Calculated properties

Within r²SCAN, L12 Al3Pu (remark: not the ground state) is found to have an electronic density of states near the Fermi level (within about 0.2 eV) of 1.266 states/eV per atom, a Fermi-surface average of v_F of 2.439 10⁵ m/s, a spin polarization ratio near the Fermi energy of 68.51 % and a maximum site-projected spin moment of 4.843 Bohr magnetons. TlCs2Cl5 [I4mm, No. 107] (under uniaxial strain of -1.5% in the [110] direction) was studied in LDA, where its electron effective mass equals 0.44 m₀. Within r²SCAN, Te [P3_121, No. 152] (under uniaxial strain of +2.4% in the [0001] direction) is found to have a V/N of 36.0 Å3/atom. Experiment gives unstrained Te (P3121) a volume of 33.99 Å³/atom (diffraction). Within SCAN, In3PAsSb [Pm, No. 6] (under uniaxial strain of -2.4% in the [100] direction) (remark: doubtful) is found to have an extinction coefficient at 589 nm of 1.246. Cu2MgCl6 [C2/m, No. 12] was studied in LDA (remark: doubtful: the run may have ended in a false, metastable or unconverged electronic or spin state), where its magnetization M equals 0.00 μB/atom. V6Ta4GeSi [P-3m1, No. 164] (+1% equibiaxial strain in (0001)) was studied in r²SCAN, where its strain perpendicular to the (0001) plane equals -0.863 %. CS2 [P4_2/mnm, No. 136] (at 4 gigapascals) was studied in r²SCAN+D3(BJ), where its theoretical direct gap E_g,dir equals 2.525 eV. Within PBEsol+D3(BJ), Li5NCl2 [Immm] is found to have a formation energy from the elements of -1.31 eV per atom. Within r²SCAN, PbCuSc [P6_3mc, No. 186] is found to have a theoretical energy gap of 0.00 eV. Within PBEsol, Fe2MgSr3O9 [P3m1, No. 156] is found to have a formation energy from the elements of -2.17 eV per atom. Within PBEsol, Cd7Ir3 [Im-3m, No. 229] is found to have a V/N of 20.4 Å3/atom. Within r²SCAN, NiScC2 [Amm2, No. 38] is found to have an electronic density of states near the Fermi level (within about 0.2 eV) of 0.305 states/eV per atom, a Fermi-surface average of v_F of 3.350 10⁵ m/s, a G_VRH of 104.2 GPa, a Young's modulus (Voigt–Reuss–Hill average) of 262.6 GPa, a Poisson's ratio (Voigt–Reuss–Hill average) of 0.260 and a longitudinal sound speed in the polycrystalline material of 8.006 km/s. InSc2AlN4 [P2/m, No. 10] was studied in PBEsol, where its avg. NN distance at the Al site (6 neighbors) equals 2.159 angstrom. MoRePAs3 [Cm, No. 8] was studied in PET-OMat-S (machine-learned potential), where its V/N equals 16.4 Å3/atom. Within MACE-MPA-0+D3(BJ) (machine-learned potential), NbCuO3 [P2_1/c, No. 14] (-1% equibiaxial strain in (001)) is found to have a V/N of 11.3 Å3/atom. In experiments on unstrained NbCuO3 (C2/m), the volume is 13.54 Å³/atom (diffraction). Within HSE06, Bi4InAlSe8 [P2/m, No. 10] (under uniaxial strain of +2% in the [100] direction) is found to have an electronic density of states near the Fermi level (within about 0.4 eV) of 0.296 states/eV per atom. Within SevenNet-l3i5 (machine-learned potential), YLaSi2O7 [C2/m, No. 12] (C2-ordered, unlike-pair fraction 67%) is found to have a formation energy from the elements of -3.21 eV per atom. Within PBEsol, NbBiPb2O6 [C2/m, No. 12] is found to have an electron effective mass of 0.44 m₀. Within PBEsol, CuEuSF [P4/nmm, No. 129] is found to have a V/N of 15.6 Å3/atom. Experimentally, it has a volume of 16.85 Å³/atom (diffraction). Within r²SCAN, Bi2FeF8 [C2/m, No. 12] (+0.5% equibiaxial strain in (001)) is found to have a V/N of 14.6 Å3/atom. Ru4W [I4/m, No. 87] was studied in HSE06, where its bulk modulus B equals 346 GPa. Within r²SCAN+D3(BJ), C12H12N2Te2 [P-1] (at 4 GPa) is found to have an orientationally averaged effective hole mass (harmonic average) of 0.830 m₀. Within MS-PBEl, NiNbGe [P4/nmm, No. 129] (remark: doubtful: it includes the strain energy of another functional's geometry) is found to have a formation energy from the elements of -0.53 eV per atom. Within r²SCAN+D3(BJ), Pt3SeS3Te2 [P3m1, No. 156] (P3m1-ordered, unlike-pair fraction 17%) is found to have a V/N of 20.6 Å3/atom.